DFT results

[PET-MAD-S 1.6 (machine-learned potential)] nitratine (NaNO3) (space group R-3c), at 6 GPa: volume per atom = 10.6 Å³ per atom; vs measured: NaNO3 (R-3c) at ambient pressure: volume 12.28 Å³/atom (diffraction)
[PET-MAD-S 1.6 (machine-learned potential)] W3Mo5N8 (space group P-6m2), pressure: 2 GPa: volume per atom = 10.0 Å³ per atom
[GGA-PBEsol] CuCo7 (space group P4/mmm): volume per atom = 10.5 Å³ per atom
[PET-OMAD-S (machine-learned potential)] ε-tantalum nitride (space group P-62m), -3% isotropic strain within the (0001) plane: volume per atom = 10.7 Å³ per atom; vs measured: unstrained TaN (P-62m): volume 11.34 Å³/atom (diffraction)
[Stillinger-Weber (force field)] Cd5HgSe3Te3 (space group Cm): volume per atom = 30.8 Å³ per atom
[GFN1-xTB (tight binding)] ZrTi3O8 (space group P2), +1.6% [001] uniaxial strain: volume per atom = 9.8 Å³ per atom
[GGA-PBEsol] Mg3ZnO4 (space group Cmmm), -1% isotropic strain within the (001) plane: volume per atom = 9.3 Å³ per atom
[PET-OMat-S (machine-learned potential)] CuCrO2 (space group C2/m), +0.5% biaxial strain in the (001) plane (remark: doubtful): volume per atom = 11.6 Å³ per atom; vs measured: unstrained CuCrO2 (R-3m): volume 10.91 Å³/atom (diffraction)
[GGA-PBEsol] PbZrO3 (space group Amm2), -0.8% biaxial strain in the (001) plane: volume per atom = 14.4 Å³ per atom; vs measured: unstrained PbZrO3 (Amm2): volume 14.36 Å³/atom (diffraction)
[GGA-PBEsol] GeSb2S4 (space group R-3m): volume per atom = 21.8 Å³ per atom
[SevenNet-l3i5 (machine-learned potential)] RuCo3NiSi10 (space group Imm2), +1% isotropic strain within the (001) plane (remark: doubtful: it relaxed to a cell whose proportions differ from the given one's by over 8%): volume per atom = 13.4 Å³ per atom
[MACE-MPA-0 (machine-learned potential)] CdSnGe2O7 (space group C2), +2% uniaxial strain along [100]: volume per atom = 13.5 Å³ per atom
[PET-OMAD-S (machine-learned potential)] InAlAsP (space group Pmm2), -1% [100] uniaxial strain: volume per atom = 23.9 Å³ per atom
[PET-OMat-S (machine-learned potential)] Ba2LaSbO6 (space group C2/m), pressure: 3 GPa: volume per atom = 16.2 Å³ per atom
[GGA-PBEsol] CoCuSi2 (space group Pmc21), -1% isotropic strain within the (001) plane: volume per atom = 12.0 Å³ per atom
[GGA-PBEsol] wurtzite zinc selenide, +2% isotropic strain within the (0001) plane: volume per atom = 23.0 Å³ per atom; vs measured: unstrained ZnSe (P63mc): volume 22.39 Å³/atom (diffraction)
[GGA-PBE] wurtzite gallium phosphide (space group P63mc): volume per atom = 20.8 Å³ per atom; vs measured: GaP (F-43m): volume 20.24 Å³/atom (diffraction)
[PET-OMAD-S+D3(BJ) (machine-learned potential)] Cd2SeTe (space group P-4m2): volume per atom = 30.0 Å³ per atom
[MACE-MPA-0 (machine-learned potential)] YPb3 (space group Pm-3m): volume per atom = 29.1 Å³ per atom; vs measured: volume 28.05 Å³/atom (diffraction)
[SevenNet-0 (machine-learned potential)] L10 FePt (space group P4/mmm), -1% biaxial strain in the (001) plane: volume per atom = 13.9 Å³ per atom; vs measured: unstrained FePt (P4/mmm): volume 13.80 Å³/atom (diffraction)
[PBE+D3] Ba2HgGa2O6 (space group R-3m): volume per atom = 17.8 Å³ per atom
[r²SCAN] Ni3Sn2Sb2 (space group C2/m): volume per atom = 18.1 Å³ per atom
[r²SCAN] SrAl4 (space group I4/mmm), +0.8% isotropic strain within the (100) plane: volume per atom = 22.4 Å³ per atom
[SCAN] YAgO3 (space group P63cm): volume per atom = 13.6 Å³ per atom
[PET-OMat-S (machine-learned potential)] PdRu3Ge4 (space group Pm): volume per atom = 15.3 Å³ per atom
[MACE-MPA-0+D3(BJ) (machine-learned potential)] zirconium tetrachloride (ZrCl4) (space group P2/c), -3% [010] uniaxial strain: volume per atom = 28.0 Å³ per atom; vs measured: unstrained ZrCl4 (P2/c): volume 27.82 Å³/atom (diffraction)
[AM05] Au2Cu (space group P-3m1): volume per atom = 15.3 Å³ per atom
[PET-OMat-S (machine-learned potential)] wolframite-type scandium tantalate (space group P2/c), -0.8% isotropic strain within the (100) plane: volume per atom = 11.9 Å³ per atom
[r²SCAN] NbTi2W3N6 (space group P3m1), pressure: 2.5 GPa: volume per atom = 10.0 Å³ per atom
[SevenNet-l3i5 (machine-learned potential)] KBiO2 (space group R-3m): volume per atom = 18.0 Å³ per atom; vs measured: KBiO2 (C2/c): volume 18.92 Å³/atom (diffraction)
[GGA-PBEsol] CoIn3 (space group P42/mnm): volume per atom = 20.0 Å³ per atom; vs measured: volume 20.68 Å³/atom (diffraction)
[PET-OMat-S+D3(BJ) (machine-learned potential)] SiGeO4 (space group Cmmm): volume per atom = 8.7 Å³ per atom